Computed values

wolframite-type ScTaO4 (No. 13), -3% uniaxial strain along [010] / G0W0+BSE / binding energy of the lowest direct exciton: 0.653 eV / refractive index at 589 nm with excitons: 2.210
tetragonal hafnium tin lead arsenide Hf4SnPbAs6 (No. 121) / PET-OMat-S (machine-learned potential) / lowest optical phonon at the zone centre (negative if imaginary): 53.48 cm⁻¹
rhombohedral Y-Cu-Al compound YCu2Al (No. 166) / PET-MAD-S 1.6 (machine-learned potential) / lowest optical phonon at the zone centre (negative if imaginary): 117.3 cm⁻¹
SrAlGaTe4 (I222) / SevenNet-0 (machine-learned potential) / shear modulus (Hill average): 10.79 GPa / Young's modulus (Hill average): 28.18 GPa / highest zone-centre vibration of the computed cell: 295.7 cm⁻¹ / Poisson's ratio (Hill average): 0.306 / longitudinal speed of sound in a polycrystal: 2.818 km/s / transverse speed of sound in a polycrystal: 1.491 km/s
rhombohedral Au-Ag-Al compound Au2AgAl (No. 166) / BEEF-vdW / formation energy: -0.16 eV/atom
rhombohedral Lu1 O1 P1 Zn1 (No. 166), -1.6% uniaxial strain along [1-100] / PBEsol / lowest optical phonon at the zone centre (negative if imaginary): 80.43 cm⁻¹
Rb2PdO2 (Cmc21), on the lattice of K2PdO2 / r²SCAN0 / computed smallest direct gap: 4.362 eV
cubic perovskite BaNbO3 (Pm-3m) / TPSS / volume: 13.8 Å³/atom; vs experimental value: volume = 13.18 Å³/atom (diffraction)
Nb2VAu2 (I4/mmm) / LDA / formation energy: -0.14 eV/atom
monoclinic lead zinc selenide Pb2ZnSe3 (No. 9) / HSE06 / computed smallest direct gap: 2.003 eV
monoclinic yttrium scandium nitride YScN2 (No. 12) / HSE06 / computed band gap: 1.02 eV
Ba6GeO8 (Fm-3m) / DD-r²SCANH / computed band gap: 2.86 eV
orthorhombic magnesium zirconium oxide Mg2ZrO4 (No. 74) / TASK (remark: doubtful) / hole mass (harmonic mean over directions): 1.971 m_e
InAl3Ga3P4Sb3 (Cm), +3% biaxial strain in the (001) plane / r2SCAN (remark: without LO-TO splitting) / highest zone-center phonon frequency: 397 cm-1
cubic Nb-Rh-Cu compound NbRhCu4 (No. 216) / HSE12 / density of states within about 0.2 eV of the Fermi level: 0.097 states/eV per atom
orthorhombic chromium telluride Cr5Te (No. 65), at 8 GPa / MACE-MPA-0 (machine-learned potential) / volume: 12.0 Å³/atom